First-principles data

| Crystal | Symmetry | Case | Method | Remark | Result | experiment |
|---|---|---|---|---|---|---|
| Rb₂NaAu₇ | Cmmm | (111) slab | r2SCAN meta-GGA | - | work function 3.17 eV | - |
| Mg₂NF | I4₁/amd | - | r2SCAN meta-GGA | - | volume 10.9 Å³ per atom | volume = 11.00 Å³/atom (diffraction) |
| Li₃V₅O₈ | R3̄m | - | HSE06 hybrid DFT | - | calculated band gap 0.54 eV | - |
| Eu2IrGa3 | P63/mmc | - | r2SCAN meta-GGA | - | shear modulus 50.1 GPa; Young's modulus 124 GPa | - |
| Ni₂AlO₄ | Fd3̄m | (100) slab | r2SCAN meta-GGA | - | work function 5.59 eV | - |
| TbMn₂Ge₂ | I4/mmm | - | r2SCAN meta-GGA | - | formation energy -0.60 eV per atom | - |
| TmCoSi₂ | Cmcm | - | r2SCAN meta-GGA | 4f moments left out | magnetic moment 0.00 μB per atom | - |
| YNiAl5 | P4/mmm | - | r2SCAN meta-GGA | - | shear modulus 73 GPa; Young's modulus 175 GPa | - |
| Nd₂Zr₃O₈Br₂ | Pbcn | - | r2SCAN+rVV10 | - | bulk modulus 80 GPa | - |
| Fe₃Co₄Si | I4/mmm | - | r2SCAN meta-GGA | - | shear modulus 122 GPa; Young's modulus 306 GPa | - |
| tetragonal BaWO₄ | - | (114) slab | r2SCAN meta-GGA | - | surface energy 0.55 J/m² | - |
| GdV₂O₄ | I4₁/amd | - | r2SCAN meta-GGA | - | formation energy -2.94 eV per atom | - |